DFT results

With DFT-PBEsol, we obtain for wurtzite ZnTe (at 6 GPa) a mean atomic volume of 25.4 Å³ per atom. Experimentally, ZnTe (P63mc) at ambient pressure has a volume of 27.59 Å³/atom (diffraction).
With DFT-r2SCAN, we obtain for 3R-CaSi2 (R-3m) (-1.2% uniaxial strain along [11-20]) a mean atomic volume of 22.3 Å³ per atom. In the lab, unstrained CaSi2 (P-3m1) shows a volume of 22.25 Å³/atom (diffraction).
Calculations on cubic TiWRuNi (F-43m) with DFT-PBEsol yield a mean atomic volume of 13.8 Å³ per atom.
With SevenNet-l3i5 (machine-learned potential), we obtain for trigonal Mg2ZnO3 (P-3m1) a mean atomic volume of 9.8 Å³ per atom.
With DFT-PBEsol, we obtain for rutile SnO2 (P42/mnm) a mean atomic volume of 12.2 Å³ per atom. As measured, SnO2 (P42/mnm) has a volume of 11.92 Å³/atom (diffraction).
Calculations on cubic Ta3HfC4 (Pm-3m) with PET-MAD-S 1.6 (machine-learned potential) yield a mean atomic volume of 11.4 Å³ per atom.
With DFT-PBEsol, we obtain for trigonal ordered Mg0.5Zn0.5Se (P3m1) (-1.5% (0001) biaxial strain) a mean atomic volume of 23.7 Å³ per atom.
With DFT-PBE, we obtain for A15 Ta3Si (Pm-3n) a mean atomic volume of 16.9 Å³ per atom.
With DFT-r2SCAN, we obtain for NiAs-type AuSn (+1.6% (11-20) biaxial strain) a mean atomic volume of 23.2 Å³ per atom. Experiment gives unstrained AuSn (P63/mmc) a volume of 22.35 Å³/atom (diffraction).
Calculations on Sb2GaP2As (I-4m2) with PET-MAD-S 1.6 (machine-learned potential) yield a mean atomic volume of 26.3 Å³ per atom.
With DFT-r2SCAN, we obtain for L21 ZrCu2In a mean atomic volume of 16.3 Å³ per atom. As measured, it has a volume of 16.15 Å³/atom (diffraction).
With PET-OMAD-S (machine-learned potential), we obtain for tetragonal AgMo3 (P4/mmm) a mean atomic volume of 15.7 Å³ per atom.
Calculations on B2 RuGa (Pm-3m) (at 3 GPa) with DFT-PBEsol yield a mean atomic volume of 13.2 Å³ per atom. Experimentally, RuGa (Pm-3m) at ambient pressure has a volume of 13.64 Å³/atom (diffraction).
Calculations on NbWC2 (P-6m2) with DFT-r2SCAN yield a mean atomic volume of 11.0 Å³ per atom.
With DFT-PBEsol, we obtain for hexagonal CsVBr3 (P6_3/mmc) a mean atomic volume of 30.7 Å³ per atom. Experiment gives CsVBr3 (P63/mmc) a volume of 31.36 Å³/atom (diffraction).
Calculations on LiZnP (F-43m) with AM05 yield a mean atomic volume of 15.2 Å³ per atom. Experimentally, LiZnP (F-43m) has a volume of 16.08 Å³/atom (diffraction).